[revTPSS] monoclinic CaC2-II(010) surface, 8.2 Å thick: ionization energy = 5.4 eV
[DFT (r2SCAN)] W2TaTi(010) surface (space group Cmm2, orthorhombic), 6.8 Å thick: work function Φ = 4.9 eV
[PBE+D3] AlB5N6 (space group Cm, monoclinic), carbon on the nitrogen site (CN) (site 3 of 6), sublattice concentration 1/24: theoretical largest Eg near the Fermi energy = 4.459 eV, theoretical energy gap between occupied and unoccupied states = 0.000 eV
[DFT-PBE] ordered Si0.5Ge0.5O2(010) surface (space group Cmmm, orthorhombic), 6.2 Å thick: surface energy γ = 0.7 J/m2
[DFT (r2SCAN)] AuCu3-type Sn3Y(111) surface (space group Pm-3m, cubic), 13.4 Å thick: surface energy γ = 0.4 J/m2
[PET-MAD-S 1.6 (machine-learned potential)] GaCuS2(100) surface (space group Pmn21, orthorhombic), 7.5 Å thick: surface energy γ = 0.4 J/m2
[EAM (force field)] AgNi2Pt6Fe3 (space group C2/m, monoclinic): average volume per atom = 13 Å³/atom
[r2SCAN+rVV10] ordered Mo0.25W0.75S2 (space group Imm2, orthorhombic), vanadium on the tungsten site (site 1 of 2), sublattice concentration 1/6: theoretical largest Eg near the Fermi energy = 0.781 eV, theoretical energy gap between occupied and unoccupied states = 0.000 eV [measured: Mo0.25W0.75S2 (alloy, P63/mmc): optical gap 1.9 eV (1 layer, reflectance contrast at room temperature)]